DFT results

Task: estimate the DFT-r2SCAN result for hexagonal CaGa2 (P6_3/mmc) (biaxial ε∥ = +1%, (0001) plane).
Answer: volume 21.3 Å³/atom

Q: What does DFT-PBEsol give for BAlAsSb (Pmm2)?
A: The volume is 20.6 Å³/atom.

Q: What does PBE+U give for orthorhombic InMnO4Sr (Pnma)?
A: The volume is 16.1 Å³/atom.

Q: What does PET-MAD-S 1.6+D3(BJ) (machine-learned potential) give for cubic Br3RbSn (Pm-3m)?
A: The volume is 38.3 Å³/atom.

Q: What does rev-vdW-DF2 give for rhombohedral C6GeSi7 (R3m) (at p = 3 GPa)?
A: The volume is 11.7 Å³/atom.

Task: estimate the DFT-PBEsol result for MnCo2Ge (Fm-3m).
Answer: volume 11.4 Å³/atom

Task: estimate the PET-MAD-S 1.6 (machine-learned potential) result for BaSrF4 (P4/mmm).
Answer: volume 18.0 Å³/atom

Task: estimate the DFT-PBE result for tetragonal BiGa4Sb3 (P-4m2).
Answer: volume 30.9 Å³/atom

Q: What does PET-OMAD-S (machine-learned potential) give for Ti2C (Fd-3m)?
A: The volume is 13.0 Å³/atom.

Task: estimate the DFT-PBEsol result for orthorhombic Mg2PbSeTe2 (Imm2) (-1% [010] uniaxial strain).
Answer: volume 34.8 Å³/atom

Task: estimate the DFT-PBE result for MgCdCo4O6 (P3m1) (+0.75% biaxial strain in the (0001) plane).
Answer: volume 12.7 Å³/atom

Task: estimate the DFT-PBE result for trigonal Au2NiPdSn4 (P-3m1).
Answer: volume 21.1 Å³/atom

Q: What does DFT-PBEsol give for trigonal ClNi2P (P3m1)?
A: The volume is 14.7 Å³/atom.

Task: estimate the DFT (LDA) result for tetragonal PbSeSnTe (P4/mmm) (-2% [110] uniaxial strain).
Answer: volume 28.7 Å³/atom

Task: estimate the SevenNet-l3i5 (machine-learned potential) result for Mn2HfTiO6 (R3) (+0.5% biaxial strain in the (0001) plane).
Answer: volume 11.8 Å³/atom

Q: What does DFT-PBE give for tetragonal CuGd2O4 (I4/mmm) (biaxial ε∥ = -3%, (001) plane)?
A: The volume is 12.5 Å³/atom.
In the lab, unstrained CuGd2O4 (I4/mmm) shows a volume of 12.75 Å³/atom (diffraction).

Q: What does DFT-r2SCAN give for trigonal MgS6Se2Zn7 (P3m1)?
A: The volume is 20.7 Å³/atom.

Task: estimate the SevenNet-0 (machine-learned potential) result for tetragonal As2BaMn2 (I4/mmm) (biaxial ε∥ = +2%, (110) plane).
Answer: volume 21.6 Å³/atom

Q: What does PET-OMat-S (machine-learned potential) give for Fe3HgC (Pm-3m)?
A: The volume is 11.8 Å³/atom.

Task: estimate the DFT-PBEsol result for monoclinic In2S2Se (Cc).
Answer: volume 23.0 Å³/atom

Q: What does MEAM (force field) give for wurtzite AlN (P63mc) (-0.8% biaxial strain in the (10-10) plane)?
A: The volume is 10.4 Å³/atom.
In experiments on unstrained AlN (P63mc), the volume is 10.43 Å³/atom (diffraction).

Task: estimate the optB88-vdW result for 1T-Se2Ta (P-3m1).
Answer: volume 22.8 Å³/atom
In experiments on Se2Ta (P63/mmc), the volume is 21.75 Å³/atom (diffraction).

Q: What does rigid-ion Morse (force field) give for orthorhombic MgO4SnZn (Imma) (biaxial ε∥ = +1%, (001) plane)?
A: The volume is 11.5 Å³/atom.

Q: What does DFT (LDA) give for cubic F3Sc (Fm-3m)?
A: The volume is 8.7 Å³/atom.
In experiments on F3Sc (Pm-3m), the volume is 16.15 Å³/atom (300 K, diffraction).